Computed values

When GaGeS [C2/m, no. 12] is calculated with rev-vdW-DF2, the cell length a is 6.567 Å, the cell parameter along the b axis is 3.811 Å, the unit-cell parameter c is 11.08 Å, the ρ_calc is 4.262 g cm⁻³, the mean NN distance is 2.395 Å and the average distance between S and its 3 nearest neighbours is 2.404 Å. When the neutral P_i defect in ordered AlP0.125As0.875 [R3, no. 146] (64-atom cell) is calculated with r²SCAN, the computed largest energy gap near the Fermi level is 0.402 eV and the computed occupied-unoccupied gap is 0.402 eV. When Al2In2Au2AgCuTe8 [C2, no. 5] is calculated with optB88-vdW (remark: doubtful: it includes the strain energy of another functional's geometry), the enthalpy of mixing ΔH_mix from the I-4 end members CuAuInAlTe4 and AgAuInAlTe4 is 1.968 meV per atom. We ran r²SCAN on TiKO6I [P312, no. 149] (remark: doubtful) and found that its harmonic mean of the directional hole effective masses is 4.952 m0. We ran PET-OMAD-S (machine-learned potential) on Hf5TaAg2 [P-4m2] and found that its transverse sound velocity v_t of the polycrystalline aggregate is 1.887 km/s and its Debye temperature from elastic constants is 233.7 K. When titanium vanadium carbide (Ti3V2C5) [C2/m, no. 12] is calculated with rMS-RPBEl, the heat of formation is -0.74 eV per atom. When the neutral V_Cs defect in cesium potassium rhodium chloride (Cs2KRhCl6) [Fm-3m, no. 225] (40-atom cell) is calculated with DD-RSH-CAM (remark: doubtful: the result may have an error that comes from the set-up or the analysis), the highest spin moment of any atom is 0.242 μB. We ran mBEEF on the Nb_Sc defect in Sc-Rh-Zn compound ScRhZn4 [F-43m, no. 216] (1 in 4) and found that its total spin magnetic moment of the cell is 2 μB and its highest spin moment of any atom is 1.139 μB. We ran r2SCAN+rVV10 on the As_N defect in Li8N2Te [I41md, no. 109] (1 in 8) and found that its ΔE_sub is -0.07 eV. When a neutral At interstitial in LaNiO6At [P312] (27-atom cell) is calculated with PBEsol+SOC, the total spin magnetic moment of the cell is 0.981 μB, the highest spin moment of any atom is 0.240 μB and the highest atom-resolved orbital moment m_L in absolute value is 0.038 μB. When the Sc_Zr defect in Zr-Ni-Al compound ZrNi2Al5 [C2/m, no. 12] (1 in 4) is calculated with HSE (remark: doubtful: it includes the strain energy of another functional's geometry), the ΔE_sub is 0.54 eV. We ran r²SCAN on the Hf-Ga compound HfGa3 [Fmmm, no. 69] and found that its volume per atom is 16.7 A^3/atom. In the lab, HfGa3 (I4/mmm) shows a volume of 17.01 Å³/atom (diffraction). When Hf substituting for V in Mg3V2O8 [Cmce] (1 in 4) is calculated with LDA+U, the computed largest energy gap near the Fermi level is 3.235 eV and the computed occupied-unoccupied gap is 0.000 eV. Experimentally, undoped Mg3V2O8 (Cmce) has an optical gap of 3.85 eV (fundamental absorption boundary, optical absorption). When the Mn_Co defect in Co2CaBP [I4mm, no. 107] (1 in 10) is calculated with r2SCAN+rVV10, the ΔE_sub is 0.50 eV. We ran r²SCAN on the Mg-Y-Rh compound MgYRh [P-62m, no. 189] and found that its heat of formation is -0.67 eV per atom. We ran v2-sregTM on a (101) film of Sc2Sb (about 7 Å thick) and found that its work function Φ is 2.67 eV. We ran LDA on a (110) slab of Sr-Ni-In compound SrNi2In2 [C2/m, no. 12] (11.4 Å film) and found that its work function Φ is 4.22 eV. We ran r²SCAN on a (110) surface slab of Cr-Ru-Ir-Ga compound CrRuIrGa (about 10 Å thick, with Mn for the outermost Cr) and found that its computed E_g is 0.00 eV. We ran vdW-DF3-opt2 on In5NP4 [R3m, no. 160] (remark: doubtful: it includes the strain energy of another functional's geometry) and found that its heat of formation is -0.06 eV per atom. We ran GGA-PBEsol on the Pd-Ni compound PdNi5 [P-6m2, no. 187] and found that its DOS within ~0.2 eV of E_F is 2.004 states/eV per atom, its DOS spin polarization near E_F is -81.56 %, its shear modulus (VRH average) is 77.23 GPa, its Young's modulus (Voigt–Reuss–Hill average) is 207.3 GPa, its elastic modulus C11 is 342.5 GPa and its elastic modulus C12 is 166.6 GPa. When a (010) slab of yttrium bismuth telluride (Y6Bi5Te) [C2/m, no. 12] (19.8 Å film) is calculated with r²SCAN, the DOS within ~0.2 eV of E_F is 0.311 states/eV per atom. When the neutral V_Cu defect in copper gold fluoride (CuAuF5) [C2/c, no. 15] (28-atom cell, from the pure elements) is calculated with HSE (remark: doubtful: it includes the strain energy of another functional's geometry), the ΔE_f is 6.80 eV. We ran r²SCAN on the Sr-Pd-Zn compound SrPdZn [Pnma, no. 62] and found that its cell length a is 7.523 Å, its cell parameter along the b axis is 4.520 Å, its unit-cell parameter c is 7.845 Å, its ρ_calc is 6.459 g cm⁻³, its mean NN distance is 2.809 Å and its average distance between Pd and its 4 nearest neighbours is 2.699 Å. When a (100) surface slab of Ca-Ag-In compound Ca2AgIn (about 10 Å thick ({110} on the underlying cubic axes), with Sr for the outermost Ca) is calculated with vdW-DF2, the work function Φ is 3.24 eV. When a neutral C-on-N antisite in VTi3C3N [R3m] (32-atom cell) is calculated with r²SCAN, the mean outward relaxation of the nearest neighbours around the defect is -0.007 Å and the maximum host-atom displacement Δr_max is 0.014 Å. When the Ag_Pd defect in zirconium palladium oxide (ZrPd2O6) [P-31m, no. 162] (1 in 6) is calculated with DD-r2SCANH, the computed largest energy gap near the Fermi level is 0.373 eV, the computed occupied-unoccupied gap is 0.000 eV, the total spin magnetic moment of the cell is 1 μB and the highest spin moment of any atom is 0.433 μB. When the Se_Sb defect in ordered In0.5Ga0.5P0.5Sb0.5 [P3m1, no. 156] (1 in 9) is calculated with HSE (remark: doubtful), the ΔE_sub is 0.19 eV. We ran GGA-PBEsol on the neutral Ta_Hf defect in hafnium tantalum carbide (HfTaC2) [R-3m, no. 166] (28-atom cell) and found that its DOS within ~0.4 eV of E_F is 0.271 states/eV per atom. We ran GGA-PBEsol on radium strontium nickel oxide (RaSr2NiO5) [Immm, no. 71] and found that its cell length a is 3.854 Å, its cell parameter along the b axis is 5.909 Å, its unit-cell parameter c is 11.42 Å, its ρ_calc is 6.898 g cm⁻³, its mean NN distance is 2.147 Å and its average distance between Ni and its 6 nearest neighbours is 1.935 Å. When the (100) Y3AsS2 surface [Immm, no. 71] (7.9 Å film) is calculated with HSEsol (remark: doubtful: it includes the strain energy of another functional's geometry), the surface energy per unit area is 1.33 J/m2. We ran PET-OMAD-S (machine-learned potential) on D1a Cu4Ti and found that its shear modulus (VRH average) is 55.00 GPa, its Young's modulus (Voigt–Reuss–Hill average) is 146.1 GPa, its elastic modulus C11 is 196.2 GPa, its elastic modulus C12 is 108.2 GPa, its elastic modulus C13 is 122.7 GPa and its elastic modulus C33 is 174.5 GPa. We ran SOGGA on the Ag_Cu defect in wurtzite-stannite ZnCu2GeS4 [Pmn21, no. 31] (1 in 8) and found that its ΔE_sub is 0.54 eV.